Simulation summary

crystal, space group, system, expt., theory, remark, result
Li2MnFeO4, P2, -, -, PET-OMat-S (machine-learned potential), -, Voigt–Reuss–Hill shear modulus 61.48 GPa; E_Hill 155.9 GPa; Poisson's ratio (Voigt–Reuss–Hill average) 0.268; longitudinal wave velocity of the polycrystalline aggregate 6.848 km s⁻¹; shear sound speed (polycrystalline) 3.854 km s⁻¹; θD from elastic constants 603.6 K
Co6RhRu, Pmm2, "+1.8% shear, axes [010] and [001]", -, DFT (PBEsol), -, DOS within ~0.2 eV of EF 1.134 states/eV per atom; spin polarization around the Fermi energy -10.27 %; largest on-site spin moment 1.636 μB; strain energy per atom 1.265 meV per atom; shear stress σs 2.006 GPa
rutile stannic oxide, -, -, highest zone-centre phonon 781 cm⁻¹ (Raman), DFT (r2SCAN), without LO-TO splitting, highest-frequency Γ mode without LO–TO splitting 763 1/cm
Al2GaScSb4, Cm, -, -, DFT (r2SCAN), -, hole effective mass (harmonic mean over directions) 0.376 m_e
AlB3N2As2, Pmm2, -, -, rev-vdW-DF2, -, distance from B to its farthest first-shell neighbor 1.721 Å
CrNiSe2, P-3m1, "+1.6% uniaxial strain along [1-100], other dimensions held", -, DFT (PBE), -, DOS within ~0.2 eV of EF 0.609 states/eV per atom; spin polarization around the Fermi energy 53.90 %; largest on-site spin moment 2.806 μB
cubic BZO, Pm-3m, uniaxial strain ε = +1.6% along [111], -, PET-OMAD-S (machine-learned potential), -, strain energy per atom 2.366 meV per atom; longitudinal stress in uniaxial tension (+) or compression (−) 3.227 GPa
Li2VSe2, Fmm2, -, -, DFT (r2SCAN), -, magnetization M 0.60 μB/atom
In3GaAs4, R3m, +1.6% biaxial strain in the (0001) plane, -, MACE-MPA-0 (machine-learned potential), -, strain energy per atom 4.615 meV per atom; average of the two in-plane principal stresses (tension taken as positive) 1.602 GPa
ZrCs2F4Br2, P4/mmm, uniaxial strain ε = +2% along [001], -, DFT (PBE), -, average transverse strain -0.044 %
CdAs2 (cadmium diarsenide), I4_122, -, -, DFT (PBEsol), -, volume 24.5 Å³/atom
W8Ti2ZrHf, P3m1, biaxially strained by +1.2% in the (0001) plane, -, DFT (PBE), -, DOS within ~0.4 eV of EF 0.583 states/eV per atom; strain energy per atom 5.833 meV per atom; average of the two in-plane principal stresses (tension taken as positive) 4.242 GPa